## tetragonal Ta4Re2AlGe (P4/mmm), ISPIN = 1
r2SCAN meta-GGA results
volume: 16.3 Å3/atom

## rhombohedral Tl2PbTe2 (R-3m)
r2SCAN with spin-orbit coupling results
signed inversion gap at the r2SCAN level (positive if normal, negative if inverted): -0.17 eV

## hexagonal KRh6Ge4 (P-6m2)
r2SCAN meta-GGA results
volume: 15.7 Å3/atom

## Pb2Ga2S5 (I-4m2)
r2SCAN meta-GGA results
volumetric mass density: 5.65 g/cm3
energy above the convex hull of competing phases: 228 meV per atom
cohesion energy: 3.45 eV/atom
DOS(EF): 0.20 per eV per atom
measured: Pb2Ga2S5 (orthorhombic, Pbca): density 5.85 g/cm³ (calculated from lattice parameters, X-ray diffraction)

## ZrFeCo2 (Fm-3m)
r2SCAN meta-GGA results
heat of formation: -0.18 eV/atom

## PtCuB (Fddd)
r2SCAN meta-GGA results
heat of formation: -0.06 eV/atom

## cubic perovskite AgNiF3, transition: Néel
r2SCAN linear response, Monte Carlo results
Néel temperature from linear-response theory: 320 K

## Bi-V, ISPIN = 1
r2SCAN meta-GGA results
volume: 31.1 Å3/atom
measured: Bi (R-3m): volume 35.38 Å³/atom (diffraction)

## Lu2U4O13 (C2/m)
r2SCAN meta-GGA results
largest local moment: 0.88 μ_B
μ0M: 0.00 T
energy gain of the FM state over the most stable alternative spin configuration: -5 meV per magnetic atom

## rhombohedral Mg2Ni3FeO8 (R3m)
r2SCAN meta-GGA results
volumetric mass density: 4.90 g/cm3
energy above the convex hull of competing phases: 19 meV per atom
cohesion energy: 4.92 eV/atom

## Ca3Ag2Al7 (R-3m)
r2SCAN meta-GGA results
heat of formation: -0.34 eV/atom

## CoMnO4 (I41md)
r2SCAN+U results
heat of formation: -1.33 eV/atom

## tetragonal LiScSe2 (I-42d)
r2SCAN meta-GGA results
volume: 26.5 Å3/atom

## monoclinic Ta2NiTe3 (C2/m)
r2SCAN+rVV10, from the Fermi surface results
⟨ħω_p⟩: 1.73 eV

## orthorhombic Hf3WPt4In2 (Cmmm)
r2SCAN meta-GGA results
volume: 18.5 Å3/atom

## LiScTe2 (P-3m1)
HSE06 hybrid DFT results
computed energy gap: 1.19 eV

## inverse perovskite Sr3GeO (Pnma)
r2SCAN+rVV10 results
heat of formation: -1.64 eV/atom

## monoclinic Sr2(CN2)Cl2 (C2/m)
DFT (PBE) results
computed minimum direct band gap: 4.63 eV

## tetragonal Pb2TiGeO6 (P4mm)
r2SCANh results
computed energy gap: 3.02 eV

## scheelite-type TbCrO4, double counting: following, kelvin: 600
PBEsol+DMFT at 600 K, paramagnetic results
remark: 4f levels left out; 4f moments left out
gap in the paramagnetic DMFT spectral function: 0.0 eV
max. long-lived local moment mz (DMFT, PM phase): 0.9 μ_B
maximum root-mean-square z component of the instantaneous local moment in DMFT: 1.79 μ_B

## KN3 (C2/m)
r2SCAN meta-GGA results
computed minimum direct band gap: 4.47 eV

## tetragonal ScRe (P4/nmm), ISPIN = 1
r2SCAN meta-GGA results
G: 62 GPa
Young's modulus (Y): 156 GPa

## rhombohedral CsLi2Bi (R-3m)
r2SCAN meta-GGA results
volume: 34.4 Å3/atom

## rhombohedral Ba3Fe3O6(BO3)2 (R-3m)
r2SCAN+U results
remark: the magnetic order is undecided
largest local moment: 3.98 μ_B
μ0M: 0.35 T
abs(P(EF)): 100 %
energy gain of the FM state over the most stable alternative spin configuration: -49 meV per magnetic atom